DFT results

Ag3AuSe2 (R32, no. 155), constrained to the Ag3AuS2 lattice by TPSSh => calculated electronic band gap 1.47 eV; vs observed: unstrained Ag3AuSe2 (I4132): band gap = 0.9 eV (powder, diffuse reflectance)